alpha-TeO2 [P41212] / MACE-MPA-0 (machine-learned potential) / volume 16 Å³ per atom [measured: volume 14.70 Å³/atom (diffraction)]
orthorhombic CoIn2(100) surface [Fddd], 3.9 Å slab / HISS (remark: doubtful) / spin polarisation near the Fermi level 16.93 %
CoNi2Al4 [R-3m], (0001) surface, 12.9 Å film / rev-vdW-DF2 (remark: doubtful: it includes the strain energy of another functional's geometry) / surface energy 1.8 J/m²
La2Pd5Ge2 [P4/mmm], neutral Pd vacancy (14-fold site), 36-atom cell, from the pure elements / PET-OMat-S (machine-learned potential) / defect formation energy 1.6 eV
monoclinic AuAgS4 [P2/c] / DFT-r2SCAN / onset of strong absorption (10 per μm) 1.133 eV / reflectance at 589 nm 38.36 % / refractive index at 589 nm 2.501 / extinction coefficient at 589 nm 1.993 / refractive index at 193 nm 2.015 / extinction coefficient at 193 nm 1.494
LaVO4 [P21/c], Sn substituting for V, 1 in 4 / DFT-HSE06 (remark: doubtful: two programs disagree under PBEsol) / substitution energy 7.1 eV
orthorhombic Ti2N2O(010) surface [Cmc21], 12.0 Å slab / DFT-HSE06 / mean distance to the nearest neighbour 1.813 Å / distance between the film's outermost nuclei 11.74 Å / shortest distance between two atoms 1.734 Å
PbTe3 [P4/nmm], P substituting for Te (next to 6 Te), 1 in 24 / DFT (LDA) (remark: doubtful) / density of states within about 0.4 eV of the Fermi level 0.429 states/eV per atom
orthorhombic Ru6GeSi5 [Pmmm] / DFT-HSE06 / density of states within about 0.4 eV of the Fermi level 0.120 states/eV per atom
monoclinic NaLiCaBr4 [Cm] / DFT-r2SCAN / elastic Debye temperature 163.6 K
L10 VIr [P4/mmm] / HISS / density of states within about 0.4 eV of the Fermi level 0.720 states/eV per atom
monoclinic GeCu2O4 [C2/c] / MS-PBEl / largest spin moment on one atom 0.670 μB [measured: GeCu2O4 (I41/amd): ordered moment 0.89 μB (for Cu, 2 K, neutron powder diffraction)]
IrCo [P-3m1] / DFT-r2SCAN / volume 13 Å³ per atom
α-PbO, lead-site silver, dopant: Ag, 6.25% / RS-DDH / calculated widest gap near the Fermi level 1.702 eV / calculated gap between filled and empty levels 1.702 eV / net spin moment of the cell 1 μB / largest spin moment on one atom 0.416 μB [measured: PbO (P4/nmm): band gap 1.94 eV (an indirect gap, at 300 K, by optical absorption, on a single crystal)]
orthorhombic SrLaCo [Cmcm] / DFT-r2SCAN / calculated band gap 0.0 eV
Zn2SiO4-V [Imma], Ga substituting for Si, 1 in 4 / DFT-PBEsol (remark: doubtful) / calculated widest gap near the Fermi level 2.277 eV [measured: undoped Zn2SiO4 (willemite, R-3): band gap 5.4 eV]
monoclinic AgZnGaTe3 [Cm] / mTASK / calculated band gap 0.9 eV
monoclinic Rb2ThSnS4 [P2/m] / r2SCAN+SOC / calculated widest gap near the Fermi level 1.679 eV / calculated gap between filled and empty levels 1.679 eV
L12 PtNi3(111) surface, 8.3 Å slab / DFT (LDA) / surface energy 2.3 J/m²
Ta5Mo4Co [P4/mmm] / DFT-PBEsol / lowest optical phonon at the zone centre (negative if imaginary) 42.32 cm⁻¹
tetragonal Ti2NbAl5(100) surface [I4/mmm], 7.8 Å slab / DFT-PBEsol / density of states within about 0.2 eV of the Fermi level 0.715 states/eV per atom
alpha-As2Te3 [C2/m], arsenic-site beryllium (6-fold site), sublattice concentration 1/12 / SOGGA11 (remark: doubtful: it includes the strain energy of another functional's geometry) / substitution energy 0.0 eV
BaBeAsH [P3m1] / DFT-r2SCAN / elastic constant C44 48.94 GPa / Poisson's ratio (Hill average) 0.199 / longitudinal speed of sound in a polycrystal 4.793 km/s / transverse speed of sound in a polycrystal 2.939 km/s / elastic Debye temperature 365.0 K
monoclinic CdHgZn2Te4(010) surface [Cm], 4.4 Å slab / PBEsol+D3(BJ) / calculated smallest direct gap 2.564 eV